DFT results

| crystal | symmetry | functional | result | measured |
|---|---|---|---|---|
| silver rhodium ruthenium bromide AgRhRuBr6 | No. 43 | DFT-HSE06 | computed direct band gap 1.60 eV | - |
| tantalum iridium germanide TaIrGe | No. 216 | DFT-PBE | crystal density 13.56 g cm⁻³; cohesive energy (E_coh) 7.00 eV/atom | - |
| PbSO4 | No. 88 | DFT-PBE | computed band gap 3.77 eV | - |
| LaBN | Cmcm | DFT-r2SCAN | mean atomic volume 14.3 A^3/atom | - |
| CsThBr3ClF | No. 62 | r2SCAN+rVV10 | mean atomic volume 38.5 A^3/atom | - |
| LiBe4AlN4 | C2/c | DFT-r2SCAN | mean atomic volume 6.9 A^3/atom | - |
| Ca(OH)2·H2O | No. 25 | r2SCAN+D3 | total magnetic moment per atom 0.00 μ_B/atom | - |
| α-NaNH2 | No. 70 | DFT-r2SCAN | mean atomic volume 11.2 A^3/atom | volume 11.79 Å³/atom (diffraction) |
| V5GaAl2 intermetallic | No. 25 | DFT-PBE | total magnetic moment per atom 0.00 μ_B/atom | - |
| potassium silver oxide KAgO | No. 63 | DFT-HSE06 | computed band gap 2.10 eV | - |
| YPd2Al3 intermetallic | No. 191 | DFT-r2SCAN | crystal density 6.08 g cm⁻³; decomposition energy (negative if stable) -35 meV atom⁻¹; cohesive energy (E_coh) 4.76 eV/atom; N(EF) 0.38 per eV per atom | - |
| lithium cobalt oxide Li4Co5O10 | No. 166 | DFT-r2SCAN | mean atomic volume 8.2 A^3/atom | - |
| potassium lanthanum manganese oxide KLaMn2O6 | No. 123 | DFT-r2SCAN | largest atomic magnetic moment 2.33 Bohr magnetons; net magnetization 0.00 T; energetic preference for ferromagnetism over the lowest-lying alternative ordering -97 meV per magnetic atom | - |
| CoNiBe2 intermetallic | No. 216 | DFT-r2SCAN | formation energy from the elements -0.08 eV/atom | - |
| CrRuO4 | P2/c | PBE+U | computed band gap 0.14 eV | - |
| CrAsS | No. 198 | DFT-r2SCAN | formation energy from the elements -0.60 eV/atom | - |
| η-AlF3 | - | DFT-r2SCAN | bulk modulus B0 83 GPa | AlF3 (R-3c): bulk modulus 53.06 GPa (powder, 295 K, diamond-anvil X-ray diffraction) |
| yttrium silicide Y3Si5 | No. 189 | DFT-r2SCAN | shear elastic modulus 63 GPa; Young's modulus 150 GPa | - |
| TiVO3 | R3c | PBE+U | formation energy from the elements -2.92 eV/atom | - |
| Sr3Sc2O5Br2 | No. 139 | r2SCAN+rVV10 | bulk modulus B0 65 GPa | - |
| cesium palladium fluoride Cs2PdF6 | No. 225 | DFT-PBE | total magnetic moment per atom 0.00 μ_B/atom | - |
| vanadium fluoride V5F17 | No. 12 | r2SCAN+U | mean atomic volume 17.9 A^3/atom | - |
| cesium protactinium selenide CsPaSe3 | No. 221 | DFT-r2SCAN | crystal density 5.93 g cm⁻³; decomposition energy (negative if stable) -43 meV atom⁻¹; cohesive energy (E_coh) 4.59 eV/atom | - |
| iron cobalt arsenide FeCoAs | No. 129 | DFT-r2SCAN | mean atomic volume 13.6 A^3/atom | - |